Computed values

compound	space group	system	expt.	theory	remark	V/N [Å³ per atom]
TiAs<sub>2</sub>S<sub>6</sub>	R3	ε<sub>biax</sub> = +0.75% in the (0001) plane	-	HSE06+D3	-	24.8
Y<sub>2</sub>ZnIn	P4/mmm	+2.4% [001] uniaxial strain	-	vdW-DF-cx	-	23.9
barium thioaluminate (BaAl<sub>2</sub>S<sub>4</sub>)	Ama2	-	-	MACE-MPA-0 (machine-learned potential)	-	26.7
MgZn<sub>2</sub>P<sub>2</sub>	P-3m1	-	-	SevenNet-l3i5 (machine-learned potential)	-	17.6
Na2CaHfTe4	#10	-	-	PBEsol	-	29.6
Sc3AlN4	R-3m	+2% biaxial strain in the (0001) plane	-	PET-OMat-S (machine-learned potential)	-	11.1
RbSrCO<sub>3</sub>F	P-6m2	ε<sub>biax</sub> = +1% in the (10-10) plane	unstrained RbSrCO3F (P-6m2): volume 16.65 Å³/atom (293 K, diffraction)	r2SCAN+D3(BJ)-ATM	-	16.7
Ag2In3	P-3m1	-	-	r²SCAN	-	22.9
WAlO<sub>4</sub>	Cmmm	-1.5% [001] uniaxial strain	unstrained WAlO4 (C2/m): volume 9.78 Å³/atom (diffraction)	r²SCAN	-	9.8
Cd3HgSSeTe2	Amm2	-	-	HSE06	-	31.2
BaPtSi<sub>3</sub>	I4mm	-	-	r²SCAN	-	19.7
manganese ditelluride (MnTe<sub>2</sub>)	P6<sub>3</sub>/mmc	-	MnTe2 (Pa-3): volume 27.89 Å³/atom (diffraction)	rVV10	not the ground state	27.0